First-principles data

ZrSnSe4, two-dimensional crystal, +1.5% biaxial strain in its plane by hybrid DFT (HSE06) → theoretical band gap 0.46 eV
dititanium carbide (Ti2C) [Fd-3m], -1% biaxial strain in the (001) plane by DFT (LDA) → theoretical band gap 0.00 eV
diantimony triselenide (Sb2Se3), two-dimensional crystal by PBE+D3(BJ) → theoretical band gap 0.68 eV
rock-salt barium monotelluride, -4.5% uniaxial strain along [111] by B3PW91 → theoretical band gap 2.24 eV
AlP2N3 [C2/m], +1% biaxial strain in the (001) plane by vdW-DF-C09 → theoretical band gap 0.00 eV
In3Ga2AlN6 [P3m1] by hybrid DFT (HSE06) → theoretical band gap 1.55 eV
InAl2N3 [Cm], +3% biaxial strain in the (010) plane by PBE0@PBE → theoretical band gap 2.97 eV
HgZnSe2 [P3m1], at 1 GPa by PBE0 → theoretical band gap 1.40 eV
LuScSi2O7 [C2] by HSEsol → theoretical band gap 6.63 eV
TiVO4 [Imm2] by revTPSS → theoretical band gap 0.00 eV
Al3NPAs [P3m1], -2.4% biaxial strain in the (0001) plane, other dimensions held by hybrid DFT (HSE06) → theoretical band gap 0.00 eV
hexagonal diamond elemental silicon [P63/mmc] by SCC-DFTB (tight binding) → theoretical band gap 1.26 eV [lab value: band gap 1.2 eV (4-layer polytype, optical transmission)]
Zn2SnSiO6 [R3] by PBE0@PBE → theoretical band gap 5.03 eV
KLaTi2O6 [P4/mmm] by GW (G0W0 from PBE) → theoretical band gap 3.31 eV
Ga2AlP2Sb [I-4m2] by PBE+D3 → theoretical band gap 0.45 eV
wurtzite magnesium telluride [P63mc] by HSE03 → theoretical band gap 3.08 eV [lab value: band gap 3.49 eV (β, wurtzite, direct)]
A-lanthanum sesquioxide, +1% uniaxial strain along [1-100] by r2SCAN+D3(BJ)-ATM → theoretical band gap 4.19 eV [lab value: unstrained La2O3 (P-3m1): band gap 6.0 eV (indirect, approximate)]
CoRh [P4/mmm], at 3 GPa by RPBE → theoretical band gap 0.00 eV
In2BiSbSe3Te3, two-dimensional crystal, on the lattice of BiAs2SbSe3Te3 by DFT (r2SCAN) → theoretical band gap 0.00 eV
BaSnZr2O6 [P4/mmm] by RPBE → theoretical band gap 3.19 eV
Ba2CoMoO6 [Fm-3m] by LAK → theoretical band gap 0.00 eV
SnS2, sheet by HSE03 → theoretical band gap 2.20 eV
TlCu3HfSe4 [P-43m] by DFT (PBE) → theoretical band gap 1.65 eV
MoCrO6 [Amm2], +1.5% biaxial strain in the (001) plane, other dimensions held by hybrid DFT (HSE06) → theoretical band gap 2.80 eV
WC-type niobium(III) nitride, -3.6% biaxial strain in the (10-10) plane by DFT (PBE) → theoretical band gap 0.00 eV [lab value: unstrained NbN (δ, cubic, Fm-3m): band gap 0 eV (a metal, no gap)]
CaCu2PbSe4 [I-4] by PBE+D3 → theoretical band gap 0.00 eV
GaAl2N3 [P3m1], -3% biaxial strain in the (0001) plane by PBE0@PBE → theoretical band gap 4.81 eV [lab value: GaAl2N3 (alloy, P63mc): band gap 4.87 eV (film, optical transmittance and reflectance)]
Sn2NBr, sheet, -0.8% uniaxial strain in its plane, at right angles to a shortest lattice vector by WC → theoretical band gap 0.65 eV
V2Ir3Cu3 [P-4m2], at 5 GPa by BLYP → theoretical band gap 0.00 eV
CuPt-ordered Ga2PAs by PBE0 → theoretical band gap 2.30 eV [lab value: Ga2PAs (alloy, F-43m): band gap 2.0 eV (300 K)]
WMo3S8 [Imm2] by r2SCAN+D3(BJ) → theoretical band gap 1.01 eV
trizirconium tetranitride (Zr3N4) [Fd-3m] by B3LYP → theoretical band gap 2.02 eV [lab value: Zr3N4 (phase not stated): band gap 2.2 eV (approximate value)]